Simulation summary

When half-Heusler FeVSb (at p = 6 GPa) is calculated with DFT-HSE06, the computed lowest direct band-gap energy E_dir is 2.172 eV.
When LiI in Fm-3m is calculated with GW (G0W0@PBE), the computed lowest direct band-gap energy E_dir is 6.263 eV. When it is measured, the band gap is 6.1 eV (NaCl structure).
We ran GW (G0W0@PBE) on antifluorite sodium telluride and found that its computed lowest direct band-gap energy E_dir is 3.558 eV.
When B3N2As in I-4m2, no. 119 is calculated with DFT-PBE, the computed lowest direct band-gap energy E_dir is 1.003 eV.
We ran LAK on fluorite calcium fluoride (at p = 4 GPa) and found that its computed lowest direct band-gap energy E_dir is 8.218 eV. As measured, CaF2 (Fm-3m) at ambient pressure has a smallest direct gap of 12.1 eV (far-UV reflectance).
We ran DFT-PBE on B1 lithium fluoride (at p = 20 GPa) and found that its computed lowest direct band-gap energy E_dir is 10.74 eV. Experimentally, LiF (NaCl structure, Fm-3m) at ambient pressure has a band gap of 13.6 eV.
We ran PBE0 on Be2MgN2 in P-3m1, no. 164 (+1% uniaxial deformation along [0001], cell otherwise fixed) and found that its computed lowest direct band-gap energy E_dir is 6.964 eV.
We ran DFT-PBE on antifluorite magnesium silicide ((110) in-plane biaxial strain of +1%, no out-of-plane cell relaxation) (remark: doubtful: the gap is so narrow that the bands may be crossed or inverted) and found that its computed lowest direct band-gap energy E_dir is 1.641 eV. Experiment gives unstrained Mg2Si (Fm-3m) a smallest direct gap of 2.17 eV (roughly, at 77 K, by reflectivity).
When wurtzite magnesium sulfide in P6_3mc, no. 186 is calculated with DFT-HSE06, the computed lowest direct band-gap energy E_dir is 4.555 eV.
We ran DFT-PBEsol on beryllium telluride in F-43m, no. 216 (uniaxially strained by -1% along [111]) and found that its computed lowest direct band-gap energy E_dir is 3.486 eV. As measured, unstrained BeTe (F-43m) has a smallest direct gap of 4.2 eV.
When ReSTe in F-43m, no. 216 is calculated with DFT-r2SCAN, the computed lowest direct band-gap energy E_dir is 0.769 eV.
We ran HSE06@PBE on B2AsSb in R3m, no. 160 (uniaxially strained by +0.75% along [0001]) and found that its computed lowest direct band-gap energy E_dir is 2.197 eV.
When Be2C in Fm-3m (at 20 GPa) is calculated with DFT-HSE06, the computed lowest direct band-gap energy E_dir is 5.344 eV.
When c-boron nitride ((111) plane strained biaxially by +1%) is calculated with WC, the computed lowest direct band-gap energy E_dir is 8.605 eV. Measurements on BN (hexagonal (layered), P63/mmc) find a smallest direct gap of 6.42 eV (film, 300 K, photocurrent excitation spectroscopy).
We ran PBE0 on AlGa2As3 in I-4m2, no. 119 and found that its computed lowest direct band-gap energy E_dir is 2.324 eV.
We ran DFT-PBEsol on GaBAsSb in R3m, no. 160 ((0001) plane strained biaxially by +0.8%) and found that its computed lowest direct band-gap energy E_dir is 0.705 eV.
When Li2NaSb in Fm-3m, no. 225 (at p = 2.5 GPa) is calculated with WC, the computed lowest direct band-gap energy E_dir is 2.127 eV.
We ran GW (G0W0@PBE) on silicon carbide in P3m1, no. 156 and found that its computed lowest direct band-gap energy E_dir is 3.102 eV. Measurements on SiC (3C, F-43m) find a smallest direct gap of 6.0 eV (298 K).
We ran DFT-PBEsol on InAlP2 in P3m1 (on the lattice of GaAlP2) and found that its computed lowest direct band-gap energy E_dir is 1.919 eV. In experiments on Al0.5In0.5P (alloy, F-43m), the smallest direct gap is 2.61 eV (film, 6e+17 carriers per cm³, p-type cladding layer in laser structure, photoreflectance).
When Nowotny–Juza lithium zinc phosphide (uniaxially strained by -0.5% along [001]) is calculated with PBE0, the computed lowest direct band-gap energy E_dir is 3.122 eV.
We ran GW (G0W0@PBE) on half-Heusler SnPdHf and found that its computed lowest direct band-gap energy E_dir is 1.863 eV.
We ran HSE06@PBE on zinc-blende cadmium telluride in F-43m, no. 216 ((001) in-plane biaxial strain of +2%, no out-of-plane cell relaxation) and found that its computed lowest direct band-gap energy E_dir is 1.278 eV. When unstrained CdTe (F-43m) is measured, the band gap is 1.45 eV (bulk).
We ran DFT-HSE06 on Zn2MgO3 in I4/mmm, no. 139 (-2.25% uniaxial deformation along [001], cell otherwise fixed) and found that its computed lowest direct band-gap energy E_dir is 4.672 eV. In experiments on Zn2MgO3 (alloy, P63mc), the band gap is 3.99 eV (film, optical transmission).
When zinc-blende SiGe in F-43m, no. 216 ((001) plane strained biaxially by -1%) is calculated with GW (G0W0@PBE), the computed lowest direct band-gap energy E_dir is 2.666 eV.